Simulation summary

According to PBE, NbRu3O8 [R-3] (-2.4% uniaxial strain along [1-100]) has a calculated energy gap of 0.00 eV.
At the SCAN level, zinc-blende InP (+2% biaxial strain in the (001) plane, other dimensions held) shows a conduction-band effective mass of 0.04 mₑ. In the lab, unstrained InP (F-43m) shows an electron mass of 0.08 m_e (300 K).
According to PBEsol, SnGa4Se7 [Pc] (-1% uniaxial strain along [001]) has a V/N of 26.0 Å³ per atom. As measured, unstrained SnGa4Se7 (Pc) has a volume of 26.25 Å³/atom (293 K, diffraction).
At the PBE+D3(BJ) level, VSSe [P3m1] shows a total magnetic moment per atom of 0.15 μB per atom.
According to PBE, BePtS3 [Cmcm] (at 4 GPa) has a V/N of 17.7 Å³ per atom.
At the MACE-MPA-0 (machine-learned potential) level, CoRuCu4 [R-3m] shows a heat of formation of 0.80 eV/atom.
According to PBEsol, InGaNAs [P3m1] (+2.4% biaxial strain in the (0001) plane) has a calculated energy gap of 0.00 eV.
According to r2SCAN, ZrTi6N7 [C2/m] has a heat of formation of -1.95 eV/atom.
At the LDA level, PbCd5S3Se3 [Cm] shows a V/N of 27.0 Å³ per atom.
At the SevenNet-0 (machine-learned potential) level, hcp Hf [P63/mmc] (remark: without LO-TO splitting) shows a highest optical phonon frequency at Γ of 88 cm-1.
At the WC level, W2Mo [P-3m1] (-0.75% biaxial strain in the (0001) plane) shows a mean density of states in a window of roughly ±0.2 eV centred on EF of 0.497 states/eV per atom and a mean magnitude of the group velocity on the Fermi surface of 8.027 10⁵ m/s.
At the PBE+D3(BJ) level, ZrPtS4 [P2/m] (-1.2% uniaxial strain along [010]) shows a total energy per atom referenced to zero strain of 1.370 meV atom⁻¹ and a uniaxial stress (tension positive) of -1.813 GPa.
At the LDA level, eta-Cu2In [P63/mmc] (at 7.5 GPa) shows a mean density of states in a window of roughly ±0.2 eV centred on EF of 0.183 states/eV per atom.
At the PBE level, α-MnTe [P63/mmc] (+0.8% biaxial strain in the (0001) plane) shows a strain along the (0001) plane normal of -0.699 %.
At the PET-MAD-S 1.6 (machine-learned potential) level, La2NF2Br [P-6m2] shows a GH of 23.49 GPa, a Hill Young's modulus EH of 63.80 GPa, an elastic stiffness coefficient c11 of 160.3 GPa, an elastic stiffness coefficient c12 of 83.22 GPa, an elastic stiffness coefficient c13 of 31.96 GPa and an elastic stiffness coefficient c33 of 99.32 GPa.
According to PBEsol, K2HfF6 [C2/c] (remark: doubtful) has a conduction-band effective mass of 2.24 mₑ.
According to HSE06@PBE, MgSnO2 [P4mm] (at 6 GPa) has a calculated energy gap of 1.31 eV.
At the PET-OMat-S (machine-learned potential) level, calcite-type InBO3 [R-3c] shows a compression modulus of 149 GPa. Measurements on it find a bulk modulus of 158 GPa (synchrotron powder XRD in a diamond anvil cell at room temperature).
According to WC, a free-standing 2D crystal of SnGeO2 (remark: doubtful) has a harmonic average of the effective mass of holes over crystal directions of 3.947 mₑ.
According to PBE, Sc2In3BN6 [Cm] has a conduction-band effective mass of 0.27 mₑ.
According to PBEsol, Co [Fm-3m] has a compression modulus of 242 GPa. When it is measured, the bulk modulus is 182 GPa (300 K).
According to r2SCAN, CsMnSe2O8 [C2] has a maximum atom-resolved spin moment of 3.790 μ_B.
According to PBE+D3(BJ), MoTe4Br [P-1] (at 2 GPa) has a harmonic average of the effective mass of holes over crystal directions of 0.446 mₑ.
According to rev-vdW-DF2, AlB3N2As2 [Pmm2] (at 4 GPa) has a lattice parameter a of 3.161 Å, a cell parameter along the b axis of 5.847 Å, a cell parameter along the c axis of 5.469 Å, a ρ of 3.897 g cm⁻³ and a mean nearest-neighbour distance of 1.624 Å.
At the HSEsol level, ScGaS3 [P3m1] (at 1.5 GPa) shows a calculated Eg (direct) of 2.370 eV.
At the PBEsol level, Pb3Zr2SnO9 [P4mm] shows a ρ of 8.320 g cm⁻³, a mean nearest-neighbour distance of 2.141 Å, a lattice parameter a of 4.122 Å, a cell parameter along the c axis of 12.53 Å and an average Zr-site bond length (first coordination sphere) of 2.078 Å.
According to PBEsol, Li2NbBiO6 [R3] (-1.5% biaxial strain in the (0001) plane) has a lattice parameter a of 5.265 Å, a cell parameter along the c axis of 14.38 Å, a ρ of 5.942 g cm⁻³, a mean nearest-neighbour distance of 2.002 Å, a min. Bi–1NN distance of 2.057 Å and a d_max from Bi to its first coordination shell of 2.198 Å.
At the PBEsol level, CuGaOSe [R3m] (at 6 GPa) shows a V/N of 15.2 Å³ per atom.
According to GW (G₀W₀@PBE), Cd2SeTe [P-4m2] has a calculated energy gap of 0.91 eV.
At the PBEsol level, V4GeSn3 [P2/m] shows a heat of formation of 0.26 eV/atom.
According to WC, Zn5SSe4 [R3m] (+1% biaxial strain in the (0001) plane) has a harmonic average of the effective mass of holes over crystal directions of 0.263 mₑ, a total energy per atom referenced to zero strain of 1.719 meV atom⁻¹ and an average of the two in-plane principal stresses (tension taken as positive) of 1.273 GPa.
At the PBE+D3(BJ) level, Ag4AsF [R-3m] (at 2.5 GPa) shows a calculated energy gap of 0.00 eV.